{"formula": "Ga2GeTe", "sg": "I-42d", "xc": "DFT (LDA)", "compression modulus [GPa]": 56}
{"formula": "ScSbO4", "sg": "Cmmm", "case": "under biaxial strain of -2% in the (010) plane", "xc": "DFT-r2SCAN", "volume [Å³ per atom]": 12}
{"formula": "CdMg3S3Se", "sg": "Pmm2", "xc": "SevenNet-l3i5+D3(BJ) (machine-learned potential)", "compression modulus [GPa]": 56}
{"formula": "infinite-layer CaCuO2", "case": "+2% strain along [100], no Poisson relaxation", "xc": "SevenNet-0 (machine-learned potential)", "remark": "without LO-TO splitting", "top zone-centre optical mode [1/cm]": 535, "measured": "CaCuO2 (infinite-layer, P4/mmm): highest zone-centre phonon 573 cm⁻¹ (film, 300 K, infrared reflectivity)"}
{"formula": "ZrTiN", "sg": "Cmmm", "xc": "TM", "density of electronic states g(E) within roughly 0.4 eV on either side of the Fermi level [states/eV per atom]": 0.539, "enthalpy of mixing ΔH_mix from the Pnnm end members Zr2N and Ti2N [meV/atom]": 28.31}
{"formula": "Mg2SnSiN4", "sg": "I-42m", "case": "P = 8 GPa", "xc": "AM05", "mean electronic dielectric constant ε∞": 5.122, "directionally averaged long-wavelength refractive index": 2.263, "refractive index difference ne − no": -0.173}
{"formula": "In4SiO8", "sg": "C2/m", "xc": "DFT-HSE06", "theoretical Eg (direct) [eV]": 2.880, "Voigt–Reuss–Hill shear modulus [GPa]": 38.71, "Hill Young's modulus EH [GPa]": 102.8, "Poisson's ratio from the Hill-averaged bulk and shear moduli": 0.328, "polycrystalline longitudinal sound velocity [km s⁻¹]": 5.009, "vt (polycrystal) [km s⁻¹]": 2.536}
{"formula": "Ca4N2ClI", "sg": "P-6m2", "case": "uniaxial strain ε = -2% along [11-20]", "xc": "GW (G0W0@r²SCAN)", "theoretical Eg [eV]": 3.8}
{"formula": "InBi", "sg": "P4_2/mnm", "xc": "SCAN+rVV10", "theoretical Eg [eV]": 0.0}
{"formula": "Co2Pt2CuAl", "sg": "P4mm", "xc": "EAM (force field)", "remark": "doubtful: it relaxed to a cell whose proportions differ from the given one's by over 8%", "volume [Å³ per atom]": 13}
{"formula": "Ba2AgP", "sg": "R-3m", "xc": "PET-MAD-S 1.6 (machine-learned potential)", "remark": "without LO-TO splitting", "top zone-centre optical mode [1/cm]": 200}
{"formula": "CsKMg2Sb2", "sg": "P4mm", "xc": "ωB97X", "volume [Å³ per atom]": 35}